DFT results

NaCuO₂ (C2/m, No. 12) by Meep, on r²SCAN+U with the gap of HSE06 => extinction ratio of the wire-grid polarizer at 365 nm 2.9 dB, wire grid polariser transmission at 365 nm 91 %
InGa₃Te₄ (I422, No. 97) by r2SCAN => heat of formation -0.30 eV per atom
Sr6YAl(BO3)6 (R-3) by r2SCAN => shear modulus G 50 GPa, modulus of elasticity 128 GPa
Mg₂OTe (Pmmn, No. 59), temperature: 300, mass of: Te, mass: 79.0 by Boltzmann equation in r²SCAN, with Te's mass set to 79 => orientation-averaged phonon thermal conductivity at 300 K from the Boltzmann transport equation using r²SCAN and a modified mass for one element 4.86 W/mK, r2SCAN Boltzmann-transport lattice thermal conductivity κl along the best-conducting direction at 300 K after mass substitution on one element 6.45 W/mK, κ_lat along the lowest-conductivity axis (T = 300 K, BTE, r²SCAN, mass of one atomic species changed) 3.10 W/mK, lattice thermal conductivity anisotropy κ_max/κ_min at 300 K with one element's mass changed (BTE, r2SCAN) 2.08, isotopically pure average lattice thermal conductivity at 300 K (r2SCAN, BTE, one element's mass changed) 4.94 W/mK, mean phonon Γ/ω at 300 K (r2SCAN BTE, atomic mass of one species altered) 3.19 %
Ca₆InO₈ (Fm3̄m, No. 225) by r²SCAN+rVV10 => ρ_calc 3.74 g/cm³, energy relative to the most stable decomposition products 89 meV atom⁻¹, cohesive energy (E_coh) 5.44 eV per atom, density of states at the Fermi level 0.29 per eV per atom
chalcopyrite AgInSe2 (I-42d) by r²SCAN+rVV10 => cell volume per atom 27.6 Å³ per atom; vs expt.: volume = 27.27 Å³/atom (diffraction)
C15 CaAl₂ (Fd3̄m, No. 227) by phonons alone in r²SCAN, at 300 K => r2SCAN electron mean free path at 300 K 12.0 nm
Ga4V2O9 (P-3c1) by r²SCAN+U => ρ_calc 5.89 g/cm³, energy relative to the most stable decomposition products 41 meV atom⁻¹